{"compound": "tetragonal NaLaHfZrO6", "space_group": "I-4", "method": "GGA-PBEsol", "remark": "doubtful: it includes the strain energy of another functional's geometry", "mixing enthalpy with respect to I-42m NaLaHf2O6 and I-42m NaLaZr2O6 [meV per atom]": -0.037}
{"compound": "neodymium rhodium silicide (NdRh2Si2)", "space_group": "I4/mmm", "system": "neutral neodymium-on-rhodium antisite defect, 25-site supercell", "method": "GGA-PBEsol", "D(E) averaged from about 0.4 eV below to about 0.4 eV above EF [states/eV per atom]": 0.449}
{"compound": "OsPtO4", "space_group": "Cmmm", "system": "(010) surface, 6.4 Å film", "method": "RPBE", "D(E) averaged from about 0.2 eV below to about 0.2 eV above EF [states/eV per atom]": 0.534}
{"compound": "InGa2Al2Sb5", "space_group": "R3m", "system": "(11-20) surface, 8.8 Å film", "method": "r2SCAN0+D4", "electron affinity χ [eV]": 3.54}
{"compound": "Mg3B2O6", "space_group": "Pnnm", "system": "neutral B vacancy, 44-atom cell, from the pure elements", "method": "GGA-PBE", "remark": "doubtful: it includes the strain energy of another functional's geometry", "formation energy [eV]": 10.09}
{"compound": "orthorhombic LiInF4 (0 1 0) surface", "space_group": "Pbcn", "system": "17.6-Å-thick slab", "method": "GGA-PBEsol", "electron affinity χ [eV]": 6.15}
{"compound": "Mn2Fe3Ni7", "space_group": "Fmmm", "method": "SevenNet-0 (machine-learned potential)", "enthalpy of formation [eV per atom]": 0.00}
{"compound": "Ga2Al2P3N", "space_group": "Fmm2", "method": "PET-OMat-S (machine-learned potential)", "B0 [GPa]": 93}
{"compound": "monoclinic TiTaS2Te2", "space_group": "C2/m", "method": "PBE+D3(BJ)", "unit cell dimension a [Å]": 13.76, "lattice constant b [Å]": 3.462, "unit-cell edge length c [Å]": 6.026, "crystal density [g/cm^3]": 6.780, "average nearest-neighbor distance [Å]": 2.544, "lattice angle β of the conventional cell [degrees]": 110.7}
{"compound": "orthorhombic HfTiN", "space_group": "Cmmm", "method": "GGA-PBEsol", "B0 [GPa]": 211}
{"compound": "trigonal WMoPt3Al7", "space_group": "P312", "method": "LDA", "remark": "doubtful: it includes the strain energy of another functional's geometry", "enthalpy of formation [eV per atom]": -0.42}
{"compound": "rhombohedral ordered Sc0.5Al0.5N (10-10) surface", "space_group": "R-3m", "system": "3.5-Å-thick slab", "method": "GGA-PBEsol", "E_surf [J/m^2]": 2.37}
{"compound": "rhombohedral Pb4SnTe5 (11-20) surface", "space_group": "R-3m", "system": "9.1-Å-thick slab", "method": "r²SCAN", "computed E_gap [eV]": 1.03, "experimental value": "Pb0.8Sn0.2Te (alloy, Fm-3m): band gap 0.21 eV (300 K, p-type, near-surface region, from extrapolation of capacitance curve, electrolyte capacitance-voltage)"}
{"compound": "WMoN2", "space_group": "P3m1", "system": "S substituting for N (site 3 of 4), 1 in 16", "method": "PET-MAD-S 1.6 (machine-learned potential)", "substitution energy E_sub [eV]": 1.41}
{"compound": "monoclinic ordered GeS0.5Se0.5", "space_group": "Pm", "system": "2D sheet, 2 ML", "method": "rev-vdW-DF2", "remark": "doubtful", "ionisation energy [eV]": 4.95, "experimental value": "GeS0.5Se0.5 (alloy, Pnma): ionisation energy 5.6 eV (XPS)"}
{"compound": "orthorhombic NiGe", "method": "GGA-PBEsol", "D(E) averaged from about 0.2 eV below to about 0.2 eV above EF [states/eV per atom]": 0.300}
{"compound": "monoclinic SnSi5Ge5C", "space_group": "Pm", "system": "point defect Cu_i⁰, cell size N_atoms = 24", "method": "GGA-PBE", "D(E) averaged from about 0.4 eV below to about 0.4 eV above EF [states/eV per atom]": 0.142}
{"compound": "tetragonal SrTiO3", "space_group": "I4/mcm", "system": "(100) surface, 5.6 Å film", "method": "HSE", "electron affinity χ [eV]": 1.77, "experimental value": "SrTiO3 (Pm-3m): electron affinity 3.9 eV"}
{"compound": "orthorhombic YbBiSb", "space_group": "Amm2", "system": "point defect Ge_Sb (next to 4 Bi, 2 Sb and 6 Yb), substituted fraction x = 1/12", "method": "GGA-PBE", "unit cell dimension a [Å]": 4.493, "lattice constant b [Å]": 4.576, "unit-cell edge length c [Å]": 16.72, "average of the 12 shortest interatomic distances from the doping site [Å]": 3.444, "relative variation of the volume per atom [%]": -0.755}
{"compound": "calcite-type GaBO3", "system": "point defect B_Ga⁰, 40-atom host supercell, chemical potentials taken from the elemental phases", "method": "GGA-PBEsol", "remark": "doubtful: it includes the strain energy of another functional's geometry", "formation energy [eV]": 1.33}
{"compound": "rhombohedral Sc5N4P", "space_group": "R-3m", "system": "point defect S_N (site 1 of 2), substituted fraction x = 1/16", "method": "r2SCAN+D3(BJ)-ATM", "substitution energy E_sub [eV]": 1.04}
{"compound": "tetragonal CuZnAl4 (1 0 0) surface", "space_group": "I422", "system": "12.2-Å-thick slab", "method": "PET-OMAD-S (machine-learned potential)", "E_surf [J/m^2]": 1.15}
{"compound": "WTe2", "system": "neutral W-on-Te antisite in a sheet, 36-atom cell, W-rich", "method": "SevenNet-l3i5 (machine-learned potential)", "formation energy [eV]": 2.30}
{"compound": "tetragonal Sr2CaReS6", "space_group": "I4/m", "method": "GGA-PBEsol", "enthalpy of formation [eV per atom]": -1.21}